monoclinic TiSnS₂Se₂ (Cm, #8) / PBE+D3(BJ) / formation energy -0.8 eV/atom
3R-WS2 (R3m), sheet, 1 layer / DFT-LDA (remark: doubtful: it includes the strain energy of another functional's geometry) / formation energy -1.0 eV/atom
zinc-blende GaN (F-43m) / DFT-LDA (remark: doubtful: it includes the strain energy of another functional's geometry) / formation energy -0.7 eV/atom; vs measured: GaN (P63mc): formation enthalpy -0.54 eV/atom
SiC2 (P-3m1) / GGA-PBE (remark: doubtful: it includes the strain energy of another functional's geometry) / formation energy 0.4 eV/atom
Ti6TaNbSi8 (Cmmm) / GGA-PBEsol / formation energy -0.5 eV/atom
rhombohedral Sn₃SSe₅ (R3, #146), atomically thin sheet, 1L nanosheet / r2SCAN meta-GGA (remark: doubtful: it includes the strain energy of another functional's geometry) / formation energy -0.4 eV/atom
monoclinic Pb₃Ge₈Si₃ (Cm, #8) / AM05 (remark: doubtful: it includes the strain energy of another functional's geometry) / formation energy 0.2 eV/atom
hexagonal InGaO3 (P63/mmc) / SevenNet-l3i5 (machine-learned potential) / formation energy -1.7 eV/atom
monoclinic Hf₆CoNi₃Si₆ (Cm, #8) / GGA-PBEsol / formation energy -0.9 eV/atom
WMo3Te8 (Pmm2) / rev-vdW-DF2 / formation energy -0.2 eV/atom
monoclinic HfTiVMoO₈ (P2, #3) / GGA-PBEsol / formation energy -2.7 eV/atom
hexagonal germanium dioxide (P6₃/mmc, #194) / DFT-LDA (remark: doubtful: it includes the strain energy of another functional's geometry) / formation energy -1.7 eV/atom; vs measured: GeO2 (phase not stated): formation enthalpy -2.004 eV/atom (298 K)
trigonal K₅NaSb₂ (P3m1, #156) / GGA-PBEsol / formation energy -0.4 eV/atom
trigonal BaMg₂Sb₂ (P3̄m1, #164) / GGA-PBE / formation energy -0.8 eV/atom
monoclinic Ta₃NbAs₄O₂₀ (Pm, #6) / GGA-PBE / formation energy -2.0 eV/atom
trigonal PbGe₂Si₃C₆ (P31m, #157) / MACE-MPA-0 (machine-learned potential) / formation energy 0.3 eV/atom
monoclinic In₂GaAl₂As₅ (Cm, #8) / PW91 (remark: doubtful: it includes the strain energy of another functional's geometry) / formation energy -0.4 eV/atom
HfZrO4 (P21/m) / GGA-PBE (remark: doubtful: it includes the strain energy of another functional's geometry) / formation energy -3.4 eV/atom
monoclinic Ti₂SiGe (C2/m, #12) / GGA-PBEsol / formation energy -0.6 eV/atom
Sc2BiAlO6 (R-3) / GGA-PBE / formation energy -2.7 eV/atom
triclinic cesium strontium chloride (P1, #1) / PET-OMat-S+D3(BJ) (machine-learned potential) / formation energy -2.6 eV/atom
ZnSnO3 (Ibam) / GGA-PBE / formation energy -1.3 eV/atom
tetragonal ZrTiCu₂ (P4/mmm, #123) / MACE-MPA-0 (machine-learned potential) / formation energy -0.1 eV/atom
cubic Al₄AsSb₃ (P4̄3m, #215) / PET-OMAD-S+D3(BJ) (machine-learned potential) / formation energy -0.1 eV/atom
YScN2 (Pmmn) / DFT-LDA / formation energy -2.2 eV/atom
alpha-Si3N4 (P31c) / MACE-MPA-0+D3(BJ) (machine-learned potential) / formation energy -1.3 eV/atom; vs measured: formation enthalpy -828.7 kJ/mol (powder, 298.15 K, fluorine combustion calorimetry)
monoclinic WReS₄ (C2/m, #12) / rev-vdW-DF2 / formation energy -0.7 eV/atom
Rb2CdCl4 (I4/mmm) / GGA-PBEsol / formation energy -1.7 eV/atom
orthorhombic Ga₃Al₂P₂As₃ (Imm2, #44) / GGA-PBE / formation energy -0.4 eV/atom
orthorhombic MgGe₂O₅ (Cmcm, #63) / PBE+D3(BJ) / formation energy -2.0 eV/atom
rhombohedral antimony telluride (R3̄m, #166) / PBE+D3(BJ) / formation energy -0.1 eV/atom; vs measured: formation enthalpy -56.5 kJ/mol (rhombohedral, 298 K)
rhombohedral GaAlO₃ (R3c, #161) / PBEsol+D3 (remark: doubtful: it includes the strain energy of another functional's geometry) / formation energy -2.6 eV/atom